DFT (r2SCAN) run on ZnBeS2 (Pmc21) finished: theoretical band gap = 3.67 eV
hybrid DFT (HSE06) run on tetragonal Cu3MgCdIn3Si4S16 (#81) finished: theoretical band gap = 2.72 eV
hybrid DFT (HSE06) run on monoclinic CsCuHfSe3 (#11) finished: theoretical band gap = 1.13 eV; vs experiment: CsCuHfSe3 (Cmcm): band gap 1.2 eV (powder, diffuse reflectance)
DFT (r2SCAN) run on tetragonal Sc5Ge2N4 (#99), without spin polarization finished: theoretical band gap = 0.00 eV
r2SCAN+rVV10 run on rhombohedral Cs4Mg3GeI12 (#166) finished: theoretical band gap = 2.37 eV
DFT (r2SCAN) run on monoclinic Sr2InPaO6 (#14) finished: theoretical band gap = 3.66 eV
hybrid DFT (HSE06) run on rhombohedral TlLaS2 (#166) finished: theoretical band gap = 2.58 eV
hybrid DFT (HSE06) run on hexagonal Mg3Al2N4 (#194) finished: theoretical band gap = 3.30 eV